First-principles data

Within DFT-LDA, a sheet of NbSeTe (bilayer, 180° twist, Se on top of Te) is found to have a D(E) averaged from about 0.2 eV below to about 0.2 eV above E$_F$ of 1.044 states/eV per atom. Within HSE06@PBE, a sheet of MoSe$_2$ (2L, θ = 0°, Se-over-hollow registry) (remark: doubtful) is found to have a CBM depth below vacuum of 3.54 eV. Within MACE-MPA-0 (machine-learned potential), Zr2Ta2C2PN (space group P4/mmm) (2 + 2 superlattice) is found to have an E$_{form}$ of -0.81 eV per atom. WTaS$_4$ (space group P$\bar{6}$m2, hexagonal) was studied in DFT (PBE) (remark: doubtful: it includes the strain energy of another functional's geometry), where its E$_{form}$ equals -0.99 eV per atom. wurtzite AlN (space group P63mc) was studied in DFT (PBEsol), where its calculated E$_g$ equals 4.12 eV. As measured, it has a band gap of 6.2 eV (2H, 300 K). A sheet of WSSe (bilayer, 180° twist, Se on top of W) was studied in DFT (PBE), where its calculated minimum direct band gap equals 1.198 eV. Within DFT (PBE), MoN (space group P6$_3$/mmc, hexagonal) is found to have a mean atomic volume of 10.1 Å^3/atom. Measurements on MoN (P63mc) find a volume of 10.01 Å³/atom (diffraction). Within DFT (PBEsol), TiHfBC (space group Pmc2$_1$, orthorhombic) ((1,1) superlattice) is found to have a density ρ of 9.501 g/cc, a mean nearest-neighbor separation of 2.022 Å, an a of 2.957 Å, a b lattice parameter of 4.814 Å, a cell parameter along the c axis of 6.120 Å and an average distance from B to its 2 nearest neighbors of 1.710 Å.